{"compound": "GaScIn2N4", "space_group": "Cm", "system": "+2% biaxial strain in the (100) plane", "method": "r2SCAN", "volume per atom [Å³ per atom]": 11.9}
{"compound": "CuAgAl10", "space_group": "C2/m", "method": "EAM (force field)", "volume per atom [Å³ per atom]": 16.3}
{"compound": "ZrNiCuSi2", "space_group": "I-4m2", "method": "SG4", "volume per atom [Å³ per atom]": 13.7}
{"compound": "Cd4STe3", "space_group": "Pmn2_1", "method": "vdW-DF-C09", "volume per atom [Å³ per atom]": 31.9}
{"compound": "CSi3", "space_group": "P2/m", "method": "PET-OMAD-S (machine-learned potential)", "volume per atom [Å³ per atom]": 13.5}
{"compound": "CsHO", "space_group": "Cmc2_1", "system": "-1.5% biaxial strain in the (001) plane", "method": "PBEsol", "volume per atom [Å³ per atom]": 17.2}
{"compound": "GaB3Sb2As2", "space_group": "Cm", "system": "-2% uniaxial strain along [010]", "method": "PBEsol", "volume per atom [Å³ per atom]": 17.5}
{"compound": "KYO2", "space_group": "P63/mmc", "method": "TM", "volume per atom [Å³ per atom]": 16.0}
{"compound": "Cs2AgAs", "space_group": "Cmcm", "method": "r²SCAN+SOC", "volume per atom [Å³ per atom]": 37.0}
{"compound": "Rb2NaRhI6", "space_group": "P-3m1", "method": "r²SCAN+D3(BJ)", "volume per atom [Å³ per atom]": 40.0}
{"compound": "Sc3ZnN", "space_group": "P6_3/m", "method": "MACE-MPA-0 (machine-learned potential)", "volume per atom [Å³ per atom]": 17.6}
{"compound": "rhombohedral KNbO3", "system": "-1% biaxial strain in the (0001) plane", "method": "r2SCAN", "volume per atom [Å³ per atom]": 12.8, "measured": "unstrained KNbO3 (P4mm): volume 12.98 Å³/atom (diffraction)"}
{"compound": "ZnY2F8", "space_group": "C2/m", "method": "r²SCAN+D3(BJ)", "volume per atom [Å³ per atom]": 13.0}
{"compound": "Au2HgSnS3Te", "space_group": "Cm", "method": "PET-MAD-S 1.6 (machine-learned potential)", "volume per atom [Å³ per atom]": 26.8}
{"compound": "Ni2SnSb", "space_group": "P-6m2", "system": "-1.2% biaxial strain in the (0001) plane", "method": "vdW-DF3-opt2", "volume per atom [Å³ per atom]": 16.8}
{"compound": "MgCaO2", "space_group": "R-3m", "method": "LDA+U", "volume per atom [Å³ per atom]": 11.0}
{"compound": "bcc V", "method": "WC", "volume per atom [Å³ per atom]": 13.1, "measured": "volume 13.82 Å³/atom (diffraction)"}
{"compound": "SrLaPd2Sb2", "space_group": "P-3m1", "method": "PET-OMat-S (machine-learned potential)", "volume per atom [Å³ per atom]": 26.8}
{"compound": "SrAlGaSe4", "space_group": "Ama2", "method": "SOGGA11", "volume per atom [Å³ per atom]": 30.8}
{"compound": "Rb2NaTcO4", "space_group": "I-4", "method": "MACE-MPA-0 (machine-learned potential)", "volume per atom [Å³ per atom]": 19.5}
{"compound": "PbZn4S4Te", "space_group": "R3m", "method": "LDA", "volume per atom [Å³ per atom]": 22.5}
{"compound": "RhAl2", "space_group": "Cmcm", "method": "BEEF-vdW", "volume per atom [Å³ per atom]": 14.4}
{"compound": "ZnCdSe2", "space_group": "P3m1", "system": "3 + 3 superlattice", "method": "PET-OMAD-S+D3(BJ) (machine-learned potential)", "volume per atom [Å³ per atom]": 24.4}
{"compound": "Hf2RhAu", "space_group": "P4/mmm", "method": "PET-OMAD-S (machine-learned potential)", "remark": "doubtful: it relaxed to a cell whose proportions differ from the given one's by over 8%", "volume per atom [Å³ per atom]": 17.8}